PW91 gives Ag substituting for Zn (site 1 of 2) in Zn2HfSnO6 (R3) (12.5% Ag) a net spin moment of the cell of 1 μB and a largest spin moment on one atom of 0.351 μB. Measurements on bulk Li (phase not stated) find a band gap of 0 eV (a metal, no gap). rSCAN predicts that the (0001) facet of hexagonal close-packed Li (5.1 Å thick film) has a calculated band gap of 0.00 eV. WC predicts that a neutral vacancy on the vanadium sublattice in trigonal HfVN₂ (hafnium vanadium nitride) (P3m1) ((0001)-oriented, in-plane biaxial strain of +2.4%, supercell size 36 atoms) has a density of states within about 0.4 eV of the Fermi level of 0.430 states/eV per atom. DFT-LDA gives a sheet of CdI2-type I₂Mn (3 ML) (remark: not the ground state) a largest spin moment on one atom of 4.217 μB. Measurements on O2Sn (P42/mnm) find a volume of 11.91 Å³/atom (diffraction). PET-OMat-S (machine-learned potential) gives rutile O₂Sn (P4₂/mnm) a volume of 12.6 Å³/atom. DFT-LDA predicts that a neutral vacancy on the Li sublattice in tetragonal LiRuGa₄ intermetallic (P4/mmm) (supercell of 24 atoms) has a density of states within about 0.4 eV of the Fermi level of 0.391 states/eV per atom. DFT-LDA predicts that the (112̄0) facet of rhombohedral CGeSi₂ (R3m) (10.0 Å thick film) has a work function of 4.65 eV. GGA-PBEsol predicts that the (010) facet of orthorhombic NiSi (nickel silicide) (Pmmn) (9.8 Å thick film) has a mean distance to the nearest neighbour of 2.310 Å, a distance between the film's outermost nuclei of 8.148 Å and a shortest distance between two atoms of 2.263 Å. GGA-PBEsol gives the (110) facet of orthorhombic FeCo₂Pt intermetallic (Pmmm) (4.2 Å thick film) a mean distance to the nearest neighbour of 2.430 Å, a distance between the film's outermost nuclei of 2.169 Å and a shortest distance between two atoms of 2.390 Å. GGA-PBEsol predicts that O substituting for N (site 6 of 6) in Ta3Mo2CrN6 (P3m1) (5.56% O) has a density of states within about 0.4 eV of the Fermi level of 0.464 states/eV per atom. HSE06@PBE predicts that the (112̄0) facet of hexagonal LiAgF₂ (lithium silver fluoride) (P6₃/mmc) (7.3 Å thick film) has an electron affinity of 4.16 eV. GGA-PBE gives the (112̄0) facet of trigonal In₂GaAlP₄ (indium gallium aluminum phosphide) (P3m1) (6.1 Å thick film) an ionization energy of 5.58 eV. MACE-MPA-0 (machine-learned potential) gives the (010) facet of orthorhombic TaW intermetallic (Imma) (4.6 Å thick film) a surface energy of 2.82 J/m2. PBE+D3 gives a Hg substitutional on Ga in rhombohedral ordered Ga₀.₅Al₀.₅ (R3̄m) (on 1 of 25 sublattice sites) (remark: doubtful) a density of states within about 0.4 eV of the Fermi level of 0.370 states/eV per atom. GGA-PBEsol gives the (001) surface of MgCuAl2 (Cmcm) (7.0 Å film) a density of states within about 0.2 eV of the Fermi level of 0.410 states/eV per atom. DFT-LDA predicts that a sheet of trigonal AsBrZr (P3m1) (2 ML) (remark: doubtful) has an ionization energy of 4.98 eV.